PBEsol+DMFT gives FeScO3 (space group Amm2, orthorhombic) (in the TiFeO3 lattice) a calculated band gap of 1.99 eV.

DFT (PBEsol) predicts that CuIr2Hf (space group I4/mmm, tetragonal) (in the TaIr2Cu lattice) has a density of states within about 0.2 eV of the Fermi level of 0.704 states/eV per atom, a mean Fermi velocity of 4.084 10⁵ m/s, a Drude plasma energy (mean over directions) of 5.296 eV, a Drude plasma energy (in the basal plane) of 5.557 eV, a Drude plasma energy (along c) of 4.733 eV and a resistivity times mean free path, ρλ (mean over directions) of 9.720 10⁻¹⁶ Ω m².

r2SCAN meta-GGA predicts that KPH2 (space group Imm2) has a volume of 20.2 Å³/atom.

r²SCAN-L predicts that PtV2C (space group R3m, rhombohedral) has a density of states within about 0.2 eV of the Fermi level of 0.748 states/eV per atom and a mean Fermi velocity of 2.853 10⁵ m/s.

DFT (PBEsol) gives ZnPt2ScLa (space group I-4m2, tetragonal) (ε_biax = -3% in the (001) plane) a volume of 19.7 Å³/atom.

PET-OMat-S (machine-learned potential) gives CaAuInGa (space group C2/m) (at 4.5 GPa) a lowest optical phonon at the zone centre (negative if imaginary) of 63.35 cm⁻¹.

DFT-LDA predicts that AlScPAs (space group P-4m2, tetragonal) has a volume of 23.6 Å³/atom.

TPSSh predicts that TlKS2 (space group P-6m2, hexagonal) has a calculated band gap of 2.08 eV.

HSE06 hybrid DFT predicts that AuPtLaMg (space group R3m, rhombohedral) has a density of states within about 0.2 eV of the Fermi level of 0.348 states/eV per atom and a mean Fermi velocity of 7.223 10⁵ m/s.

DFT (PBEsol) gives AlGa2N2P (space group Imm2, orthorhombic) (ε_biax = +0.5% in the (100) plane) a calculated band gap of 0.00 eV.

HSE06 hybrid DFT predicts that ordered Hg0.75Zn0.25Te (space group Pm, monoclinic) (-2.4% [100] uniaxial strain) has a calculated band gap of 0.50 eV.

DFT-LDA predicts that PdIrBaO6 (space group P312, trigonal) (ε_biax = -0.8% in the (0001) plane) has a calculated band gap of 0.00 eV.

PET-OMat-S (machine-learned potential) predicts that AlY2Si2 (space group Immm, orthorhombic) has a volume of 20.4 Å³/atom. Measurements on it find a volume of 20.17 Å³/atom (diffraction).

DFT-LDA predicts that Al6RuIrTi (space group P4mm, tetragonal) (remark: doubtful: it includes the strain energy of another functional's geometry) has a formation energy of -0.39 eV/atom.

r2SCAN meta-GGA gives MgRhNiIn (space group F-43m) a formation energy of -0.38 eV/atom.

HSE03 gives Ga6CuLa (space group P4/mmm, tetragonal) a density of states within about 0.2 eV of the Fermi level of 0.175 states/eV per atom.